First-principles data

Task: estimate the HSE06 hybrid DFT result for Ga₂ZnZr (No. 123) (at 1.5 GPa).
Answer: theoretical band gap 0.00 eV

Task: estimate the DFT-LDA result for NbZrCSi (No. 164) (on the lattice of ZrNbCGe).
Answer: theoretical band gap 0.00 eV

Q: What does r2SCAN meta-GGA give for face-centered cubic aluminium (-1.2% uniaxial strain along [111])?
A: The theoretical band gap is 0.00 eV.
Experiment gives unstrained Al (Fm-3m) a band gap of 0 eV (a metal, no gap).

Task: estimate the HSE06 hybrid DFT result for W₂RuN₃ (No. 8).
Answer: theoretical band gap 0.00 eV

Task: estimate the HSE06 hybrid DFT result for Ta₂Cr₂C₃ (No. 12) (+2% biaxial strain in the (010) plane).
Answer: theoretical band gap 0.00 eV

Task: estimate the HSE06 hybrid DFT result for Pt₂FeNb (No. 123) (on the lattice of NbZnPt2).
Answer: theoretical band gap 0.00 eV

Q: What does HISS+SOC give for Al₂Si₂O₇ (No. 12)?
A: The theoretical band gap is 8.47 eV.

Task: estimate the r2SCAN meta-GGA result for rutile SnO2 (P42/mnm) (+3% biaxial strain in the (100) plane).
Answer: theoretical band gap 1.43 eV
In the lab, unstrained SnO2 (P42/mnm) shows a band gap of 3.6 eV (bulk).

Q: What does HISS+SOC give for CaAgRbH₄ (No. 107) (on the lattice of RbKCaH4)?
A: The theoretical band gap is 3.20 eV.

Q: What does SOGGA11 give for AlBN₂ (No. 160) (+1% biaxial strain in the (0001) plane)?
A: The theoretical band gap is 3.05 eV.

Task: estimate the r2SCAN+rVV10 result for MgAg2SiSe4 (I-4).
Answer: theoretical band gap 1.57 eV

Q: What does DFT (PBEsol) give for Ir₃Hf₂Sc (No. 123)?
A: The theoretical band gap is 0.00 eV.

Task: estimate the r2SCANh result for PdCs₂F₆ (No. 164) (at 5 GPa).
Answer: theoretical band gap 3.81 eV

Task: estimate the revPBE0 result for Sc2InN3 (I4/mmm) (at 10 GPa).
Answer: theoretical band gap 2.31 eV

Task: estimate the PBE0-1/3 result for LiTaN2 (I-42d).
Answer: theoretical band gap 4.28 eV

Task: estimate the HSE06 hybrid DFT result for LuHfB₄ (No. 47).
Answer: theoretical band gap 0.00 eV

Q: What does HISS give for Ba3Mg3AsN2H3 (R3)?
A: The theoretical band gap is 2.37 eV.

Q: What does B1WC give for yttrium orthoniobate (YNbO₄) (No. 141) (+4.5% shear strain between [100] and [001])?
A: The theoretical band gap is 5.53 eV.
When unstrained YNbO4 (C2/c) is measured, the band gap is 4.4 eV (transmittance).

Q: What does HISS give for chalcopyrite zinc germanium diarsenide?
A: The theoretical band gap is 1.52 eV.
Measurements on it find a band gap of 1.15 eV.

Q: What does HSE12 give for SiSn (I212121)?
A: The theoretical band gap is 0.91 eV.

Task: estimate the LAK result for K₂CsBr₃ (No. 71) (at 2 GPa).
Answer: theoretical band gap 5.07 eV

Task: estimate the rVV10 result for GeSbSe₃ (No. 148) (on the lattice of SiSbSe3).
Answer: theoretical band gap 0.00 eV

Task: estimate the PBE0 result for AlPdZrLi (No. 216).
Answer: theoretical band gap 1.71 eV

Task: estimate the DSH result for ZnMnIn₂F₆ (No. 225).
Answer: theoretical band gap 4.56 eV